First-principles data

Experimentally, P3N5 (amorphous) has an optical gap of 5.1 eV (film, approximate value). According to DD-r2SCANH, γ-P3N5 (space group Imm2) (-3% uniaxial strain along [100]) has a calculated bandgap of 4.87 eV. At the PBEsol level, InGa4AsN3Sb (space group Cm) shows a calculated bandgap of 0.00 eV. According to PBEsol, CuAu2Zn (space group P4/mmm, No. 123) has a calculated bandgap of 0.00 eV. According to HSEsol, GeSi7 (space group P-4m2, No. 115) has a calculated bandgap of 1.03 eV. According to LC-ωPBE, In2Ga3As4Sb (space group Cm, No. 8) has a calculated bandgap of 5.34 eV. Measurements on TiSe2 (1T, normal (undistorted) phase, P-3m1) find a band gap of 0.08 eV (single crystal, ARPES). At the HSE06 level, titanium(IV) selenide (TiSe2) (space group Pnma, No. 62) (remark: doubtful: it relaxed to a cell whose proportions differ from the given one's by over 8%) shows a calculated bandgap of 0.42 eV. As measured, Ga2SeTe2 (defect zincblende, vacancies without long-range order, F-43m) at ambient pressure has a band gap of 1.27 eV (optical transmission and reflectance). According to PBEsol, Ga2SeTe2 (space group Imm2) (at 4 GPa) has a calculated bandgap of 0.47 eV. At the HSE06 level, SrGa (space group C2/m, No. 12) shows a calculated bandgap of 0.00 eV. At the HSE06 level, TaAlN (space group P4/nmm) shows a calculated bandgap of 0.00 eV. At the DD-r2SCANH level, Cs3SbF6 (space group R3, No. 146) shows a calculated bandgap of 8.20 eV. According to HSE03+SOC, CsAgZnSe2 (space group I-4m2, No. 119) has a calculated bandgap of 1.36 eV. At the PBEsol+DMFT level, Li2TiI6 (space group R-3, No. 148) shows a calculated bandgap of 1.12 eV. At the vdW-DF3-opt2 level, TiNb2V2N5 (space group P3m1, No. 156) shows a calculated bandgap of 0.00 eV. Experiment gives Mg0.5Zn0.5O (alloy) a band gap of 4.5 eV (film, metastable solid solution). According to B3LYP, MgZnO2 (space group P4/mmm, No. 123) (uniaxial strain ∥ [110]: -3%) has a calculated bandgap of 3.87 eV. At the r²SCAN level, Y3C2 (space group P-3m1, No. 164) shows a calculated bandgap of 0.00 eV. At the r²SCAN level, PdPbF6 (space group R-3m, No. 166) shows a calculated bandgap of 1.86 eV. At the SG4 level, ScZr2ZnN (space group P4/mmm, No. 123) shows a calculated bandgap of 0.00 eV. At the PBEsol level, Cd2Pb2P3Sb (space group C2, No. 5) (constrained to the Cd2Sn2P3Sb lattice) shows a calculated bandgap of 0.00 eV. According to LDA, NbNiCo4 (space group F-43m) (on the lattice of NbRhCo4) has a calculated bandgap of 0.00 eV. At the vdW-DF-cx level, Ba2PdPtH8 (space group C2/m) shows a calculated bandgap of 1.90 eV. According to HSE06+D3(BJ), Ge2S3Se (space group P-3m1, No. 164) has a calculated bandgap of 1.05 eV. According to sX-LDA, CsAuPbTe2 (space group Cmme) has a calculated bandgap of 0.77 eV. When GaTaO4 (P2/c) is measured, the band gap is 4.61 eV (powder, diffuse reflectance). According to vdW-DF2, gallium orthotantalate (GaTaO4) (space group Cmmm, No. 65) has a calculated bandgap of 1.86 eV. At the BEEF-vdW level, BaYSe2F (space group P4/mmm, No. 123) (ε_biax = -1% in the (001) plane) shows a calculated bandgap of 1.70 eV.